First-principles data

When SnMg2Ge2O8 [C2/m, monoclinic] is calculated with DFT-PBEsol, the harmonic mean of the directional hole effective masses is 2.861 m0, the VRH shear modulus G is 48.81 GPa, the VRH Young's modulus is 131.8 GPa, the max. Γ phonon freq. (computed cell) is 677.1 1/cm, the polycrystalline Poisson's ratio ν (Hill average) is 0.350 and the aggregate compressional wave velocity VP is 6.432 km/s.

When Au2ZrCl6 [P-3m1] is calculated with SevenNet-l3i5 (machine-learned potential) (remark: doubtful: it relaxed to a cell whose proportions differ from the given one's by over 8%), the average volume per atom is 40 Å³/atom.

We ran DFT-PBEsol on MoPt2-type Pt2V ((001) biaxial strain, ε = +1%) and found that its average volume per atom is 14 Å³/atom. In the lab, unstrained Pt2V (Immm) shows a volume of 14.39 Å³/atom (diffraction).

When Ti3O [R-3c, rhombohedral] is calculated with DFT-HSE06, the average volume per atom is 13 Å³/atom. As measured, Ti3O (P-31c) has a volume of 13.72 Å³/atom (diffraction).

We ran DFT-PBEsol on InCsSe2 [I-4m2, tetragonal] and found that its average volume per atom is 32 Å³/atom.

We ran DFT-r2SCAN on silver lanthanum double molybdate [I-4, tetragonal] and found that its total (electronic + ionic) dielectric constant is 13.

When BaAl2PtSi [I4mm] is calculated with DFT-PBEsol, the resistivity ρ at 300 K is 25 uOhm cm.

When AlNi2 [Cmc2_1, orthorhombic] (at a pressure of 5 GPa) is calculated with DFT-PBEsol, the average volume per atom is 11 Å³/atom.

We ran DFT-HSE06 on Cu2SrO2 [I4_1/amd, tetragonal] and found that its average volume per atom is 15 Å³/atom.

When InPd3Mg2 [R-3m, rhombohedral] is calculated with MS-B86bl, the average volume per atom is 18 Å³/atom.

When ZnCd4S2Te3 [R3m] is calculated with DFT-PBEsol, the elastic stiffness c44 is 13.43 GPa, the polycrystalline Poisson's ratio ν (Hill average) is 0.350, the aggregate compressional wave velocity VP is 3.570 km/s, the polycrystalline transverse sound velocity is 1.715 km/s and the Debye temperature derived from elastic moduli is 187.1 K.

We ran DFT-r2SCAN on Mg3Zr [P4/mmm] and found that its enthalpy of formation is 0.0 eV atom⁻¹.